PBEsol predicts that HfTiNb2Si4 (Pm) (-1.5% biaxial strain in the (100) plane) has a volume of 15.0 Å³/atom.

MACE-MPA-0 (machine-learned potential) predicts that monoclinic GaPRu<sub>2</sub> (P2<sub>1</sub>, No. 4) (ε_[001] = -2%, uniaxial) has a volume of 13.7 Å³/atom.

PET-MAD-S 1.6 (machine-learned potential) gives Nb2W2CN3 (Cmmm) a volume of 10.7 Å³/atom.

PBEsol gives trigonal O<sub>8</sub>SiSn<sub>2</sub>Ti (P3m1, No. 156) (P = 4 GPa) a volume of 23.4 Å³/atom.

PET-MAD-S 1.6 (machine-learned potential) gives LiMgPtSn (F-43m) a volume of 16.6 Å³/atom. Measurements on it find a volume of 16.36 Å³/atom (diffraction).

r2SCAN gives Fe7Co (Cmmm) a volume of 11.6 Å³/atom.

PBE predicts that monoclinic AlN<sub>2</sub>Sc (Cm, No. 8) has a volume of 12.3 Å³/atom.

PBE+U predicts that orthorhombic ErEu<sub>2</sub>Ge<sub>2</sub>Rh<sub>2</sub> (Pbcm, No. 57) has a volume of 22.5 Å³/atom.

MACE-MPA-0 (machine-learned potential) gives orthorhombic MoN<sub>2</sub>W (Pmm2, No. 25) (ε_[001] = -1.2%, uniaxial) a volume of 9.8 Å³/atom.

PET-OMat-S (machine-learned potential) predicts that Co3Mn2S2 (R-3m) (-3% biaxial strain in the (0001) plane) has a volume of 13.3 Å³/atom.

MACE-MPA-0 (machine-learned potential) predicts that monoclinic GeHf<sub>2</sub>O<sub>8</sub>Si (Pm, No. 6) has a volume of 10.7 Å³/atom.

r2SCAN predicts that cubic BiCoZr (F-43m, No. 216) (ε_[001] = -1%, uniaxial) has a volume of 19.6 Å³/atom.

PBE gives TlSe-type indium monotelluride (P = 8 GPa) (remark: doubtful: the k-mesh, or the interpolation on it, may be too coarse) a volume of 26.4 Å³/atom. Experimentally, InTe (Fm-3m) at ambient pressure has a volume of 29.22 Å³/atom (diffraction).

PET-OMAD-S+D3(BJ) (machine-learned potential) gives hexagonal MoS<sub>4</sub>W (P-6m2, No. 187) (P = 1.5 GPa) a volume of 16.1 Å³/atom.

PET-OMat-S (machine-learned potential) predicts that orthorhombic AlGaPSb (Pmm2, No. 25) has a volume of 25.2 Å³/atom.

PET-MAD-S 1.6+D3(BJ) (machine-learned potential) predicts that monoclinic S<sub>7</sub>SeW<sub>4</sub> (Pm, No. 6) has a volume of 18.3 Å³/atom.

SevenNet-0 (machine-learned potential) predicts that orthorhombic KLaO<sub>6</sub>Zr<sub>2</sub> (Pmm2, No. 25) has a volume of 14.8 Å³/atom.

MACE-MPA-0 (machine-learned potential) predicts that NbMo2N3 (P-3m1) has a volume of 10.3 Å³/atom.

PET-OMat-S (machine-learned potential) gives Pt3Pd3GeSi2 (Amm2) (+1.2% biaxial strain in the (001) plane) a volume of 15.1 Å³/atom.

PBEsol predicts that BaSrTa2O6 (P4/mmm) has a volume of 13.3 Å³/atom.

PBE predicts that tetragonal NbO<sub>5</sub>W (I4mm, No. 107) (P = 8 GPa) has a volume of 17.6 Å³/atom.

PET-MAD-S 1.6+D3(BJ) (machine-learned potential) gives Rb2WO4 (C2/m) (+2.25% biaxial strain in the (001) plane) a volume of 20.6 Å³/atom. Experiment gives unstrained Rb2WO4 (C2/m) a volume of 20.38 Å³/atom (diffraction).

PBE+D3(BJ) gives BeHgZn2Te4 (C2) (+1.6% biaxial strain in the (001) plane) (remark: doubtful: the cell isn't fully relaxed) a volume of 29.4 Å³/atom.

PBEsol gives rhombohedral InGaZnO<sub>4</sub> (IGZO) (R3m, No. 160) (ε_[0001] = -3%, uniaxial) a volume of 11.6 Å³/atom.